PET-MAD-S 1.6 (machine-learned potential) predicts that bcc K (at 1 GPa) has a volume of 61 Å³ per atom. Measurements on K (Im-3m) at ambient pressure find a volume of 71.77 Å³/atom (66 K, diffraction).
PET-MAD-S 1.6 (machine-learned potential) gives GaAl2AsN4 [I-42m] a lowest optical phonon at the zone centre (negative if imaginary) of 91.70 cm⁻¹.
DFT-PBEsol gives Sb2SnZn [#122] a calculated band gap of 0.0 eV. Experiment gives Sb2SnZn (I-42d) a band gap of 0.4 eV (chalcopyrite).
DFT-PBE predicts that 2H-Ag has a density of states within about 0.2 eV of the Fermi level of 0.277 states/eV per atom.
DFT-PBE gives Be2CaP2 [#164] a calculated smallest direct gap of 1.422 eV.
GFN1-xTB (tight binding) gives CaF2-type NiSi2 (at 2 GPa) a volume of 15 Å³ per atom. Experiment gives NiSi2 (Fm-3m) at ambient pressure a volume of 13.17 Å³/atom (diffraction).
HSE06+D3(BJ) predicts that Li8SeO3 [Pm-3m] has a calculated band gap of 4.0 eV.
DFT-PBEsol gives CsK2La3S6 [C2/m] a density of 3.838 g/cm³, a mean distance to the nearest neighbour of 2.972 Å, a lattice constant a of 7.387 Å, a lattice constant b of 12.79 Å, a lattice constant c of 7.904 Å and a β of the conventional cell of 108.2 °.